When cobalt on the gold site ($\mathrm{Co_{Au}}$) in BaLaAuTe$_{3}$ (space group Cmcm, #63) (1 of 6 replaced) is calculated with HSEsol, the calculated widest gap near the Fermi level is 1.228 eV, the calculated gap between filled and empty levels is 1.228 eV, the net spin moment of the cell is 2 μB and the largest spin moment on one atom is 1.965 μB.

When AlBAs$_{2}$ (space group R3m, #160) is calculated with HSE06, the calculated widest gap near the Fermi level is 1.493 eV and the calculated gap between filled and empty levels is 1.493 eV.

We ran HSE06 on a neutral missing antimony atom ($\mathrm{v_{Sb}}$) (site 2 of 2) in ordered Cs$_{0.5}$Na$_{0.5}$MgSb (space group P4mm, #99) (24 atoms/cell) and found that its calculated widest gap near the Fermi level is 0.652 eV and its calculated gap between filled and empty levels is 0.000 eV.

We ran HSE06 on CaGa$_{4}$O$_{7}$ (space group C2/c, #15) and found that its calculated widest gap near the Fermi level is 4.486 eV and its calculated gap between filled and empty levels is 4.486 eV.

When orthorhombic MgGeN$_{2}$ is calculated with GW (G0W0@r2SCAN), the calculated widest gap near the Fermi level is 4.436 eV and the calculated gap between filled and empty levels is 4.436 eV. In experiments on MgGeN2 (Pna21), the band gap is 4.28 eV (film, optical transmittance).

We ran HSE06 on neutral copper in an interstitial position ($\mathrm{Cu_{i}}$) in In$_{5}$AlAs$_{6}$ (space group R3, #146) (24 atoms/cell) and found that its calculated widest gap near the Fermi level is 0.581 eV and its calculated gap between filled and empty levels is 0.000 eV.

When Sn substituting for Bi in RbGaBiH (space group P3m1) (1 in 9) is calculated with HSE06, the calculated widest gap near the Fermi level is 0.282 eV and the calculated gap between filled and empty levels is 0.000 eV.

We ran HSE06 on wurtz-kesterite Li$_{2}$ZnSnSe$_{4}$ and found that its calculated widest gap near the Fermi level is 2.610 eV and its calculated gap between filled and empty levels is 2.610 eV. Measurements on Li2ZnSnSe4 (Pc) find a band gap of 2.0 eV (powder, diffuse reflectance).

We ran SCAN+rVV10 on AlPSe$_{3}$ (space group C2/m, #12) and found that its calculated widest gap near the Fermi level is 0.932 eV and its calculated gap between filled and empty levels is 0.932 eV.

When MgCd2Zn3Se6 (space group Cm) is calculated with HSE06, the calculated widest gap near the Fermi level is 2.132 eV and the calculated gap between filled and empty levels is 2.132 eV.

When HfSn$_{2}$Se$_{6}$ (space group R$\bar{3}$, #148) is calculated with HSE12, the calculated widest gap near the Fermi level is 1.173 eV and the calculated gap between filled and empty levels is 1.173 eV.

When ordered In$_{0.75}$Ga$_{0.25}$P$_{0.5}$As$_{0.5}$ (space group P$\bar{4}$m2, #115) is calculated with HSE06, the calculated widest gap near the Fermi level is 0.968 eV and the calculated gap between filled and empty levels is 0.968 eV.

When tellurium on the molybdenum site ($\mathrm{Te_{Mo}}$) in SrMoO$_{4}$ (space group C2/c, #15) (1 of 4 replaced) is calculated with DD-RSH-CAM, the calculated widest gap near the Fermi level is 7.166 eV and the calculated gap between filled and empty levels is 7.166 eV.

We ran RS-DDH on K substituting for Rb in Rb2Pt3Se4 (space group Fmmm) (1 in 8) and found that its calculated widest gap near the Fermi level is 2.108 eV and its calculated gap between filled and empty levels is 2.108 eV.

When a sheet of CoCl3 is calculated with HISS, the calculated widest gap near the Fermi level is 4.157 eV and the calculated gap between filled and empty levels is 4.157 eV.

We ran HSE06 on silver on the gallium site ($\mathrm{Ag_{Ga}}$) in GaP (1 of 27 replaced) (remark: doubtful: the k-mesh, or the interpolation on it, may be too coarse) and found that its calculated widest gap near the Fermi level is 1.460 eV, its net spin moment of the cell is 2 μB and its largest spin moment on one atom is 0.228 μB. As measured, undoped GaP (F-43m) has a band gap of 2.2 eV.